CuZn2GaTe4 (I-42m); DFT-r2SCAN (remark: without LO-TO splitting); maximum zone-center phonon frequency (no LO-TO splitting): 201 cm-1
Al3CuRu2 (Cmmm); DFT-PBEsol (remark: without LO-TO splitting); maximum zone-center phonon frequency (no LO-TO splitting): 391 cm-1
CdSe (Fm-3m); vdW-DF-cx (remark: without LO-TO splitting); maximum zone-center phonon frequency (no LO-TO splitting): 104 cm-1 [experiment: CdSe (P63mc): zone-centre TO phonon 170 cm⁻¹]
NaIn2Br3 (Immm); DFT-PBEsol (remark: without LO-TO splitting); maximum zone-center phonon frequency (no LO-TO splitting): 149 cm-1
Cu7Sn (Fm-3m); DFT-r2SCAN (remark: without LO-TO splitting); maximum zone-center phonon frequency (no LO-TO splitting): 258 cm-1
NbPt3 (Pm-3m), (001)-plane biaxial strain: +1%, cell clamped out of plane; DFT-HSE06 (remark: without LO-TO splitting); maximum zone-center phonon frequency (no LO-TO splitting): 157 cm-1
H4PtSr2 (I4/mmm); DFT-r2SCAN (remark: without LO-TO splitting); maximum zone-center phonon frequency (no LO-TO splitting): 2063 cm-1
SnSi3Ge6 (Cm), +1.12% shear strain between [010] and [100]; DFT-r2SCAN (remark: without LO-TO splitting); maximum zone-center phonon frequency (no LO-TO splitting): 400 cm-1
BaIrNiO6Sr (F-43m); DFT-HSE06 (remark: without LO-TO splitting); maximum zone-center phonon frequency (no LO-TO splitting): 789 cm-1
CuGaO6Sn2 (R3); DFT-PBEsol (remark: without LO-TO splitting); maximum zone-center phonon frequency (no LO-TO splitting): 609 cm-1
Cs4CuO2RbS (P4/mmm); DFT-r2SCAN (remark: without LO-TO splitting); maximum zone-center phonon frequency (no LO-TO splitting): 624 cm-1
Cu3S3TeV (R3m); DFT-r2SCAN (remark: without LO-TO splitting); maximum zone-center phonon frequency (no LO-TO splitting): 444 cm-1
C4Sn2TaTi (P3m1); DFT-r2SCAN (remark: without LO-TO splitting); maximum zone-center phonon frequency (no LO-TO splitting): 665 cm-1
2H-WSe2 (P63/mmc), +1.2% shear strain between [11-20] and [1-100]; GFN1-xTB (tight binding) (remark: without LO-TO splitting); maximum zone-center phonon frequency (no LO-TO splitting): 311 cm-1 [experiment: unstrained WSe2 (P63/mmc): highest zone-centre phonon 310 cm⁻¹ (resonant Raman scattering)]
Cs2NaO9Ta3 (P-3m1); DFT-PBEsol (remark: without LO-TO splitting); maximum zone-center phonon frequency (no LO-TO splitting): 829 cm-1
InMgN2V4 (P-6m2); PET-MAD-S 1.6 (machine-learned potential) (remark: without LO-TO splitting); maximum zone-center phonon frequency (no LO-TO splitting): 578 cm-1